Crystal & Space group & System & Method & Remark & Result & measured \\
\hline
antiperovskite Sc3BIn & Pm-3m & - & GGA-PBE & doubtful: differences from other cells or methods may come from unequal k-meshes, smearings or other settings & bulk modulus 78 GPa & - \\
Sn3SSeTe & P3m1 & - & AM05 & - & volume 27.0 Å³/atom & - \\
monoclinic yttrium(III) oxide & - & - & GGA-PBE & - & bulk modulus 142 GPa & bulk modulus = 159 GPa (powder, pressure-volume equation of state) \\
Sr2TiZrO6 & Fm-3m & - & SevenNet-l3i5 (machine-learned potential) & - & volume 13.5 Å³/atom & - \\
RuCo3 & Cmmm & - & MACE-MPA-0 (machine-learned potential) & - & G_H 118.3 GPa; E_VRH 299.2 GPa; Poisson's ratio ν_H in the Hill approximation 0.265; longitudinal acoustic velocity (polycrystalline average) 6.150 km/s; transverse acoustic velocity v_T in polycrystalline form 3.480 km/s; Θ_D (elastic) 506.0 K & - \\
Ru2NiAl3 & Pmmm & - & GGA-PBE & - & volume 13.1 Å³/atom & - \\
FeMoPBi & P3m1 & shear strain of +1.12% between the [0001] and [1-100] directions & LDA & doubtful & strain energy per atom 0.607 meV per atom; stress in shear 1.090 GPa & - \\
GeSi2 & P3m1 & - & PBEsol0 & - & calculated bandgap energy 1.67 eV & - \\
Mg3Zn2O5 & R-3m & -1.5% biaxial strain in the (0001) plane & rigid-ion Morse (force field) & - & strain energy per atom 4.956 meV per atom; mean in-plane stress (negative in compression) -5.827 GPa & - \\
PbSn3O4 & - & freestanding sheet & GGA-PBE & doubtful & EA 2.09 eV & - \\
LaScAl2O6 & Imm2 & (010) plane strained biaxially by +4.5%, remaining dimensions unchanged & GGA-PBEsol & - & calculated lowest direct bandgap 3.581 eV & - \\
titanium(IV) selenide & - & freestanding sheet, biaxially strained in plane by -2% & GGA-PBE & without LO-TO splitting & highest Γ-point phonon frequency 309 cm-1 & - \\
Ga2NAs & P-4m2 & - & GGA-PBEsol & - & E_form -0.17 eV atom⁻¹ & - \\
Fe3Rh3AsP2 & Pm & on the lattice of Fe3Co3AsP2 & GGA-PBE & - & ⟨d_NN⟩ 2.224 Å; average distance from the Rh site to its first coordination shell 2.581 Å & - \\
ScGe2SbTe5 & P3m1 & (10-10) plane strained biaxially by +1%, remaining dimensions unchanged & rev-vdW-DF2 & - & ⟨d_NN⟩ 2.935 Å; shortest Sb–neighbor distance in the first coordination shell 2.976 Å; maximum first-shell bond length around antimony 3.275 Å & - \\
Ti4C3N & Pm-3m & - & PW91 & - & average DOS within approximately ±0.2 eV of the Fermi level 0.225 states/eV per atom; G_H 195.3 GPa; E_VRH 468.9 GPa; elastic stiffness c11 533.0 GPa; elastic stiffness c12 124.4 GPa; elastic stiffness c44 189.6 GPa & - \\
Al4NbRu5 & P4/m & +4.5% shear strain between [110] and [001] & GGA-PBEsol & - & average DOS within approximately ±0.2 eV of the Fermi level 0.572 states/eV per atom; strain energy per atom 10.73 meV per atom; stress in shear 5.563 GPa & - \\
Ni2GeSi & P21/m & +1.6% biaxial strain parallel to (100) & GGA-PBEsol & - & maximum first-shell bond length around germanium 2.799 Å; lattice strain perpendicular to the (100) planes -1.410 % & - \\
GeC2O6 & C222 & - & r²SCAN & doubtful & orientationally averaged effective hole mass (harmonic average) 2.252 m_e & - \\
silicon(IV) oxide & Cc & -4.5% strain along the [100] axis, no transverse cell relaxation & non-SCC DFTB (tight binding) & - & strain energy per atom 5.603 meV per atom; stress along the uniaxial loading direction (positive for tension) -2.885 GPa & - \\
Ca2Ni9O13 & C2/m & - & r²SCAN & - & highest spin magnetic moment among all atomic sites 1.580 μB & - \\
Zn3S2Se & C222 & - & PBE+D3(BJ) & - & Θ_D (elastic) 346.2 K & - \\
Ge3Si & P3m1 & - & GGA-PBEsol & - & calculated lowest direct bandgap 0.215 eV & - \\
Pb2NbSnO6 & P4/mmm & - & GGA-PBE & - & average DOS within approximately ±0.2 eV of the Fermi level 0.330 states/eV per atom & - \\